Calculated properties

| crystal | space group | case | lab value | method | remark | result |
|---|---|---|---|---|---|---|
| BeCd2S3 | #36 | - | - | WC | doubtful: it includes the strain energy of another functional's geometry | formation energy from the elements -0.77 eV/atom |
| YCuMnGe2 | #119 | uniaxial strain ε = +0.75% along [110] | - | r²SCAN | without LO-TO splitting | highest Γ-point phonon frequency 260 cm-1 |
| AgICl6 | #225 | - | - | SCAN | - | mean atomic volume 33.6 A^3/atom |
| CoPtNi2N | P4/mmm | - | - | WC | not the ground state | magnetic moment per atom 0.00 μB/atom |
| Pb6HgSTe6 | R3m | - | - | r²SCAN | - | computed minimum direct band gap 0.873 eV |
| Ti4NbCo | #123 | +2.25% [001]/[100] shear strain | - | PBEsol+DMFT | - | largest screened d-shell local moment in the paramagnetic phase 0.313 μB; max. instantaneous d moment 1.782 μB; mass enhancement factor 1.265 |
| CaY2SnO6 | #146 | under biaxial strain of +4.5% in the (10-10) plane | - | r²SCAN | - | strain energy 35.77 meV atom⁻¹; mean in-plane stress (negative in compression) 8.892 GPa |
| Ti2CoAl3 | #166 | P = 2 GPa | - | GGA-PBEsol | - | electronic DOS in a window of about ±0.2 eV centered on the Fermi energy 1.029 states/eV per atom |
| AlGa3Sb3As | Pm | - | - | r²SCAN | - | highest Γ-point phonon frequency of the simulation cell 335.0 cm-1 |
| RbTaN2 | #166 | - | RbTaN2 (Pbca): band gap 2.5 eV (powder, diffuse reflectance) | rSCAN | - | computed minimum direct band gap 2.088 eV |
| KTlS3 | Cmc21 | - | - | r²SCAN | - | formation energy from the elements -0.64 eV/atom |
| KAsF6 | R-3 | - | highest zone-centre phonon 703 cm⁻¹ (powder, infrared absorption) | GGA-PBEsol | without LO-TO splitting | highest Γ-point phonon frequency 654 cm-1 |
| ordered Mg0.5Zn0.5S | #156 | biaxially strained by +2.4% in the (0001) plane, cell otherwise fixed | - | DD-RSH-CAM | - | computed minimum direct band gap 4.128 eV |
| ordered Cd0.5Hg0.5S | #26 | at the lattice parameters of MgHgS2 | - | HSE | - | computed bandgap energy 1.40 eV |
| rhombohedral praseodymium orthoaluminate | - | - | volume 10.78 Å³/atom (diffraction) | r²SCAN | - | mean atomic volume 10.6 A^3/atom |
| ScGaCO | R-3m | - | - | GGA-PBEsol | - | θD from elastic constants 676.7 K |